Calculated properties

GGA-PBE run on ordered MgSe0.4Te0.6 (space group C2/m, no. 12), under +3.38% shear between [100] and [010] finished: calculated smallest direct gap = 0.887 eV
B3LYP run on Ba2ScNbO6 (space group P4/mmm, no. 123) finished: calculated smallest direct gap = 2.325 eV
GGA-PBEsol run on PtPdSe2S2 (space group P21/c) finished: calculated smallest direct gap = 0.724 eV
GGA-PBE run on Ru2GeSi (space group P21), on the lattice of Ni2GeSi (remark: doubtful: the gap is so narrow that the bands may be crossed or inverted) finished: calculated smallest direct gap = 0.176 eV; vs expt.: unstrained RuSi0.5Ge0.5 (alloy, P213): band gap 0.2 eV (electrical transport)
r²SCAN run on Sc3AlN4 (space group Pmmm), -0.75% biaxial strain in the (100) plane finished: calculated smallest direct gap = 0.643 eV
GW (G0W0@PBE) run on AgTaO3 (space group Pm-3m, no. 221), -3% biaxial strain parallel to (001) finished: calculated smallest direct gap = 3.539 eV
LDA run on AgCl (space group F-43m, no. 216) finished: calculated smallest direct gap = 0.807 eV; vs expt.: AgCl (Fm-3m): smallest direct gap 5.1 eV (roughly, at an unstated temperature, from the absorption edge)
r²SCAN run on Sr2CaGa3Ge3H3 (space group R3, no. 146) finished: calculated smallest direct gap = 1.114 eV
GLLB-SC run on Li2TaNbO6 (space group C2), +2% uniaxial strain along [010], other dimensions held finished: calculated smallest direct gap = 6.333 eV
GGA-PBE run on PbSe, two-dimensional (2D) nanosheet finished: calculated smallest direct gap = 2.001 eV
LDA run on hexagonal CdSe finished: calculated smallest direct gap = 0.327 eV; vs expt.: band gap 1.74 eV (hexagonal)
GGA-PBE run on YScGaN3 (space group P3m1, no. 156) finished: calculated smallest direct gap = 1.768 eV